DFT results

formula, symmetry, system, lab value, method, remark, result
Al3Au, I4/mmm, -, -, DFT-PBEsol, -, density of states within about 0.4 eV of the Fermi level 0.350 states/eV per atom
B4CoFe2Ni, Pm, "m/n superlattice, m = 2, n = 2", -, DFT (LDA), doubtful: it includes the strain energy of another functional's geometry, formation energy -0.48 eV per atom
platinum diselenide, -, atomically thin sheet, -, PBE+rVV10L, doubtful: it includes the strain energy of another functional's geometry, formation energy -0.30 eV per atom
CoCuNi, P3m1, -, -, DFT-PBE, -, volume 11.2 Å³ per atom
BiPt2Sn, P-6m2, -, -, DFT-r2SCAN, -, formation energy -0.41 eV per atom
palladium, -, -, "plasma energy 6.5 eV (crystalline, Drude fit)", DFT-PBEsol, -, "Drude plasma energy (mean over directions) 7.482 eV; resistivity times mean free path, ρλ (mean over directions) 4.038 10⁻¹⁶ Ω m²"
Br6CdCs2Pb, P4/mmm, "m/n superlattice, m = 1, n = 1", -, DFT-PBEsol, -, electron effective mass 0.31 electron masses
ordered KCdP0.5Sb0.5, P3m1, -, -, DFT-PBE, -, density 3.496 g/cm³; mean distance to the nearest neighbour 2.938 Å; lattice constant a 4.682 Å; lattice constant c 11.40 Å; mean distance from Cd to its 3 nearest neighbours 2.725 Å
TiNiSi, F-43m, -, TiNiSi (Pnma): volume 13.19 Å³/atom (diffraction), DFT (LDA), -, volume 13.6 Å³ per atom
PtPdSi2, Pmc21, -, -, DFT-PBE, -, density of states within about 0.4 eV of the Fermi level 0.266 states/eV per atom
CoNiSi4, P4/mmm, 1 + 1 superlattice, -, DFT-r2SCAN, -, density of states within about 0.4 eV of the Fermi level 0.170 states/eV per atom
Ge2S5SbSc, -, "atomically thin sheet, bilayer, 180° twist, S above subsurface S", -, r²SCAN+rVV10, -, binding energy of the two layers 0.282 J/m²
AgAuSn2, Pmma, -, -, MACE-MPA-0 (machine-learned potential), -, formation energy -0.08 eV per atom
ordered Hf0.5Zr0.5O2, I-4m2, "m/n superlattice, m = 1, n = 1", -, DFT-PBEsol, -, electron effective mass 0.64 electron masses
hexagonal close-packed lithium, -, -, "volume 21.34 Å³/atom (78 K, diffraction)", DFT-PBE, -, volume 19.8 Å³ per atom
Sb2Se2Te, -, "sheet, two layers, turned 180°, Se over Sb", -, DFT (LDA), doubtful, ionization energy 4.70 eV
MoSTe, R3m, -, -, PBE+D3(BJ), -, density 6.942 g/cm³; mean distance to the nearest neighbour 2.516 Å; lattice constant a 3.328 Å; lattice constant c 19.13 Å; mean distance from Te to its 3 nearest neighbours 2.712 Å
AgAuCu2Sn2, I4mm, 1 + 1 superlattice, -, LAK, doubtful: it includes the strain energy of another functional's geometry, formation energy 0.13 eV per atom
ordered BeI0.25Br1.5Cl0.25, Pm, "m/n superlattice, m = 2, n = 2", -, HSE06@PBE, -, theoretical band gap 6.01 eV
C15 HfV2, Fd-3m, -, -, DFT-PBEsol, -, formation energy 0.03 eV per atom
ordered In0.5Al0.5Sb0.25As0.5P0.25, Pmm2, "m/n superlattice, m = 1, n = 1", -, DFT-PBE, -, volume 27.1 Å³ per atom
NbS2Se2W, Pm, "m/n superlattice, m = 1, n = 1", -, DFT-r2SCAN, doubtful: it includes the strain energy of another functional's geometry, formation energy -0.89 eV per atom
WSSe, -, "sheet, two layers, turned 180°, S over W", -, DFT (LDA), doubtful, ionization energy 4.63 eV
AsBaNi2P, Cmmm, "m/n superlattice, m = 1, n = 1", -, MACE-MPA-0 (machine-learned potential), -, bulk modulus 64 GPa
NbWRe, Cmmm, 1 + 1 superlattice, -, DFT-r2SCAN, -, density of states within about 0.4 eV of the Fermi level 0.506 states/eV per atom
ZnCdHg2S4, P3m1, 1 + 1 superlattice, -, Stillinger-Weber (force field), -, elastic constant C44 26.74 GPa
ordered GeS0.25Se0.5Te0.25, Pm, -, -, rev-vdW-DF2, -, volume 24.3 Å³ per atom
Ba2Sr2TeSe3, P4/mmm, 1 + 1 superlattice, -, PBE+D3, doubtful: it includes the strain energy of another functional's geometry, formation energy -2.10 eV per atom
ordered TaZrSi1.5Ge0.5, Pm, -, -, MACE-MPA-0 (machine-learned potential), doubtful: it relaxed to a cell whose proportions differ from the given one's by over 8%, volume 17.3 Å³ per atom
lithium thiogallate, P-3m1, -, LiGaS2 (Pna21): volume 19.90 Å³/atom (diffraction), DFT (LDA), -, volume 15.6 Å³ per atom
tin disulfide, -, "atomically thin sheet, bilayer, one layer rotated by 180°, S directly above S", -, r²SCAN+rVV10, -, ionization energy 7.06 eV
BiBrInP, -, atomically thin sheet, -, PBE+D3(BJ), -, formation energy -0.22 eV per atom